cristobalite-type AlPO4 in I-4, -2% biaxial strain in the (001) plane
functional: DFT-LDA
energy relative to the unstrained structure: 1.708 meV atom⁻¹
average of the two in-plane principal stresses (tension taken as positive): -0.582 GPa

AlHRbSb in P3m1
functional: GGA-PBEsol
remark: doubtful
hole effective mass (harmonic mean over directions): 0.236 mₑ

TaSn in I4/mmm
functional: rVV10
DOS near EF (about ±0.4 eV): 0.717 states/eV per atom

A15 trimolybdenum silicide
functional: GGA-PBEsol
remark: without LO-TO splitting
highest phonon wavenumber at q = 0 (without LO–TO splitting): 340 1/cm

AuLiMgTi in F-43m
functional: HSE06 hybrid DFT
remark: doubtful: it includes the strain energy of another functional's geometry
formation energy: -0.29 eV atom⁻¹

Ga3Pt2Sr in P6/mmm
functional: SevenNet-l3i5 (machine-learned potential)
volume per atom: 19.7 Å³ per atom

BaC2Fe2 in I4/mmm
functional: r2SCAN meta-GGA
volume per atom: 13.8 Å³ per atom

AuPdZn in Cm
functional: r2SCAN meta-GGA
formation energy: -0.38 eV atom⁻¹

CSn7 in P-43m
functional: r2SCAN meta-GGA
volume per atom: 29.7 Å³ per atom

Ga2N5Sc2Y in I4/mmm
functional: SOGGA11
hole effective mass (harmonic mean over directions): 0.340 mₑ

Al2CaGeO8Si in P3
functional: r2SCAN meta-GGA
formation energy: -2.95 eV atom⁻¹

As2SSe2 in R-3m, -3% equibiaxial strain in (0001)
functional: CHGNet 0.3.0+D3(BJ) (machine-learned potential)
lowest ω_opt(Γ) (< 0 if imaginary): 35.88 1/cm

ordered Cd0.5Hg0.5PbS0.5Te1.5 in Pm
functional: r²SCAN-L
hole effective mass (harmonic mean over directions): 0.453 mₑ

PdSb2 (palladium diantimonide) in Pnnm, uniaxially strained by +2.4% along [010]
functional: vdW-DF3-opt2
DOS near EF (about ±0.2 eV): 0.415 states/eV per atom
energy relative to the unstrained structure: 5.372 meV atom⁻¹
uniaxial stress (tension positive): 2.898 GPa

6H-ZnS in P63mc, at 4.5 GPa
functional: DFT-LDA
volume per atom: 17.9 Å³ per atom
lab value: ZnS (4-layer polytype, P63mc) at ambient pressure: volume 19.81 Å³/atom (diffraction)

AsPdSb in Pmn21, -0.8% equibiaxial strain in (001)
functional: DFT-LDA
volume per atom: 20.3 Å³ per atom